Simulation summary

With WC, we obtain for TlAgPtF6 [P312] a m_e* of 1.48 m_0.

Calculations on TiZrSnS6 [R-3] (R-3 order with 100% unlike pairs) with LDA (remark: doubtful: it includes the strain energy of another functional's geometry) yield an enthalpy of formation of -1.1 eV atom⁻¹.

With HSE06, we obtain for a two-dimensional structure of WMoS3Se (+2% uniaxial strain in its plane, at right angles to a shortest lattice vector, other dimensions held) (remark: without LO-TO splitting) a highest Γ-point phonon frequency of 456 1/cm.

Calculations on K2CdGe [#63] (at 2 GPa) with HSE06 yield a theoretical E_g of 0.3 eV.

With HSE06, we obtain for RbIrSbO6 [P312] a largest single-site spin moment (m_max) of 1.563 Bohr magnetons.

With SevenNet-0 (machine-learned potential), we obtain for niobium iron antimonide (NbFeSb) [#186] (remark: without LO-TO splitting) a highest Γ-point phonon frequency of 230 1/cm.

With LDA, we obtain for Zn2SnGeP4 [#5] (I-4 order) a theoretical E_g of 1.0 eV.

Calculations on BaSr3O8 [#25] with r2SCAN yield a lattice constant a of 5.004 angstrom, a unit-cell edge length b of 5.360 angstrom, a lattice constant c of 8.257 angstrom, a crystal density of 3.961 g/cm3, a mean nearest-neighbour distance of 1.845 angstrom and a distance from oxygen to the closest atom in its first coordination shell of 1.498 angstrom.

Calculations on TeAsI [#11] (+2.4% biaxial strain in the (100) plane, other dimensions held) with rev-vdW-DF2 (remark: doubtful) yield a m_e* of 0.19 m_0.

Calculations on half-Heusler LiInSn with r2SCAN yield an average DOS within approximately ±0.2 eV of the Fermi level of 0.028 states/eV per atom, a Hill shear modulus of 27.51 GPa, an E_VRH of 67.29 GPa, a stiffness matrix element C11 of 68.64 GPa, a stiffness matrix element C12 of 26.39 GPa and a stiffness matrix element C44 of 32.83 GPa.

With HSEsol, we obtain for SnTe [Pm-3m] (at 4 GPa) an average DOS within approximately ±0.2 eV of the Fermi level of 0.570 states/eV per atom and a mean Fermi velocity ⟨v_F⟩ of 10.03 10⁵ m/s.

Calculations on IrB2 [Pmmn] (at 20 GPa) with PBEsol yield an average DOS within approximately ±0.2 eV of the Fermi level of 0.258 states/eV per atom.

With PET-OMAD-S (machine-learned potential), we obtain for RbBrCl2 [#166] a volume per atom of 30 Å^3/atom.

With PBEsol, we obtain for K2Zn2STeSe [#8] (on the lattice of K2Cd2STeSe) a reciprocal of the direction-averaged inverse hole effective mass of 0.484 m_0.

Calculations on BaPbScNbO6 [R3] with SOGGA yield a m_e* of 0.81 m_0.

With MACE-MPA-0 (machine-learned potential), we obtain for Ca3Hf2S7 [#139] an enthalpy of formation of -1.6 eV atom⁻¹.

With PBEsol, we obtain for Hf3Rh4Ni [#123] (on the lattice of Ti3Rh4Ni) (remark: doubtful: the average over energy may be far from the value at the Fermi level itself, and can even change the other way) an average DOS within approximately ±0.2 eV of the Fermi level of 0.433 states/eV per atom.

Calculations on FePtP6 [#12] with PET-OMat-S (machine-learned potential) (remark: without LO-TO splitting) yield a highest Γ-point phonon frequency of 456 1/cm.

Calculations on Bi2Ga2Te3S3 [Pm] with r2SCAN+D3(BJ) (remark: doubtful: the gap is so narrow that the bands may be inverted) yield a reciprocal of the direction-averaged inverse hole effective mass of 0.429 m_0.

With r2SCAN, we obtain for BaLa2O4 [#227] an enthalpy of formation of -3.5 eV atom⁻¹.

Calculations on ScHfN [P-6m2] (at 10 GPa) with r2SCAN yield a volume per atom of 14 Å^3/atom.

Calculations on CdPbPSb [#24] with r2SCAN yield an average DOS within approximately ±0.2 eV of the Fermi level of 0.068 states/eV per atom.

With HSE06, we obtain for MnPt5Sb [#123] (on the lattice of MnCu5Sb) a theoretical E_g of 0.0 eV.

With PBEsol, we obtain for Na3PuO4 [#69] (+2.4% biaxial strain in the (001) plane) a volume per atom of 13 Å^3/atom. In the lab, unstrained Na3PuO4 (Fmmm) shows a volume of 13.32 Å³/atom (298 K, diffraction).

Calculations on Pd4Ag5 [Immm] (+3% biaxial strain in the (100) plane) with PBEsol yield an average DOS within approximately ±0.2 eV of the Fermi level of 0.512 states/eV per atom and a direction-averaged in-plane stress σ_ip (positive for tension) of 6.706 GPa.

With r2SCAN, we obtain for ScZrP2 [#166] a lattice constant a of 3.741 angstrom, a lattice constant c of 18.42 angstrom, a crystal density of 4.420 g/cm3 and a mean nearest-neighbour distance of 2.649 angstrom.

Calculations on Au4In3Sn2Sb [P3m1] with MS0 (remark: doubtful: it includes the strain energy of another functional's geometry) yield an enthalpy of formation of -0.3 eV atom⁻¹.

Calculations on In4Bi [#164] with WC yield an average DOS within approximately ±0.2 eV of the Fermi level of 0.418 states/eV per atom.

With r2SCAN, we obtain for Mg4ZnCdO6 [C2] (+2% uniaxial strain along [010]) a volume per atom of 10 Å^3/atom.

With HSE06, we obtain for tetrataenite (NiFe) (+6.75% shear strain between [001] and [110]) a total magnetic moment per atom of 1.8 μB per atom. Experiment gives unstrained Fe0.5Ni0.5 (alloy, Fm-3m) a saturation moment per atom of 1.65 μB (magnetisation).

Calculations on RbSc5Te8 [C2/m] (+2% uniaxial strain along [100]) with HSE06 yield a theoretical E_g of 1.1 eV.

Calculations on Ga5Al3Se5S3 [P3m1] (at 1.5 GPa) with r2SCAN+D3(BJ) yield a reciprocal of the direction-averaged inverse hole effective mass of 0.488 m_0.